NiRh4CuGa2 (P4/mmm) / DFT-r2SCAN / Im ε_inter at ħω = 0.5 eV: 36 / Im ε_inter at ħω = 0.75 eV: 42 / Im ε_inter at ħω = 1 eV: 36 / Im ε_inter at ħω = 1.25 eV: 31 / Im ε_inter at ħω = 1.5 eV: 30 / Im ε_inter at ħω = 2 eV: 24
Zr₃Pd₄Sb₄ (#6) / DFT-r2SCAN / B0: 113 GPa
Y₉In₃N₂ (#164) / DFT-r2SCAN / electronic density of states at the Fermi level N(EF): 0.63 per eV per atom
KPu₂I₆ (#162) / r2SCAN+U / depth of the opposite-spin VBM below the overall VBM: 2.59 eV / CBM offset between the two spin channels: 1.90 eV
TmFe2B2 (I4/mmm) / DFT-r2SCAN / plasma frequency ωp: 4.28 eV / √⟨v_F²⟩: 5.08 ×10⁵ m/s / resistivity–mean free path product (ρλ): 14.7 ×10⁻¹⁶ Ω m² / lowest plasma frequency ωp: 4.00 eV / ωp,max: 4.78 eV / product of bulk resistivity and mean free path (ρ0λ) along the optimal axis: 13.7 ×10⁻¹⁶ Ω m²
BaRu4Sn6 (I-42m) / DFT-r2SCAN / Bader volume averaged over Ba sites: 24.4 Å^3 / Bader volume averaged over Ru sites: 19.7 Å^3 / Bader volume averaged over Sn sites: 23.1 Å^3
BaZn2In2 (P4/nmm) / DFT-r2SCAN / width of the energy range where the principal components of Re ε differ in sign: 0.00 eV / mean imaginary part of the interband dielectric function from 800 to 2500 nm: 23
BaMo₆Se₈ (#148) / DFT-r2SCAN / atomic volume: 22.5 A^3/atom
TaNi₉Sn₂ (#123) / DFT-r2SCAN / atomic volume: 12.4 A^3/atom
Ho₂Ti₃Si₄ (#92) / DFT-r2SCAN / atomic volume: 17.7 A^3/atom [measured: volume 17.26 Å³/atom (diffraction)]
BaIn₂GaSn (#44) / DFT-r2SCAN / plasma frequency ωp: 4.60 eV / √⟨v_F²⟩: 9.48 ×10⁵ m/s / resistivity–mean free path product (ρλ): 23.6 ×10⁻¹⁶ Ω m² / lowest plasma frequency ωp: 1.86 eV / ωp,max: 6.27 eV / product of bulk resistivity and mean free path (ρ0λ) along the optimal axis: 13.3 ×10⁻¹⁶ Ω m²
La₂PtSi₃ (#191) / DFT-r2SCAN / Im ε_inter at ħω = 3 eV: 13 / Im ε_inter at ħω = 5 eV: 9.4
La₃IrSn₂ (#62), 193Ir Mössbauer effect / DFT-r2SCAN / Ir isomer shift relative to Ir metal: 0.92 mm/s
Hf₄GaC₂ (#63) / DFT-r2SCAN / enthalpy of formation: -0.83 eV per atom
Ag2Se2O7 (P-1) / r2SCAN shifted to the HSE06 gap / calculated absorption threshold measured from the band-gap energy: 0.58 eV / direct absorption onset at α = 10 μm⁻¹: 4.27 eV / direct optical absorption coefficient α at λ = 589 nm: 0.00 per μm / maximum theoretical PV efficiency for a 0.5-micrometer-thick absorber (direct absorption only): 3.0 %
BaC₆ (#194) / DFT-r2SCAN / Bader volume averaged over Ba sites: 33.5 Å^3 / Bader volume averaged over C sites: 8.7 Å^3
MnRhIrAl (#216), 193Ir Mössbauer effect / DFT-r2SCAN / Ir isomer shift relative to Ir metal: -0.15 mm/s
ScNiIn (#189) / DFT-r2SCAN / reflectance at a wavelength of 450 nm: 51 % / reflectance at a wavelength of 550 nm: 54 % / reflectance at a wavelength of 633 nm: 56 % / reflectance at a wavelength of 650 nm: 55 %
Ca₃Cu₆Si₂ (#229) / DFT-r2SCAN / magnitude of e²qQ/h at the Cu site: 24.6 MHz / position of the highest-frequency peak in the copper NQR spectrum: 12.4 MHz / EFG Vzz (Si): -1.79 ×10²¹ V/m² / asymmetry parameter of the electric field gradient at Si: 0.00
Sr₂Au₃Al₄Sn (#115) / DFT-r2SCAN / EFG Vzz (Sr): 3.13 ×10²¹ V/m² / asymmetry parameter of the electric field gradient at Sr: 0.53 / magnitude of e²qQ/h at the Sr site: 23.1 MHz / position of the highest-frequency peak in the strontium NQR spectrum: 3.76 MHz / EFG Vzz (Sn): -18.1 ×10²¹ V/m² / asymmetry parameter of the electric field gradient at Sn: 0.00
TiCrRuGa (#216) / DFT-r2SCAN / Bader partial charge averaged over Ti sites: 1.26 e / Bader partial charge averaged over Cr sites: 0.36 e / Bader partial charge averaged over Ru sites: -1.45 e / Bader partial charge averaged over Ga sites: -0.18 e
Ba₂PtSe (#166) / r2SCAN+rVV10 / energy above the convex hull: 98 meV per atom / energy of cohesion: 4.85 eV per atom / crystal density: 6.69 g/cm³ / spin-orbit-corrected formation energy per atom: -1.475 eV per atom
Ca₂Rh₄Ga₃Sn (#115) / DFT-r2SCAN / atomic volume: 18.9 A^3/atom
Nb₃V₂Ge₃ (#193) / DFT-r2SCAN / 4p-projected electron count per Ge site in the occupied bands: 3.0 / occupied Ge 4p band centre relative to EF: -3.75 eV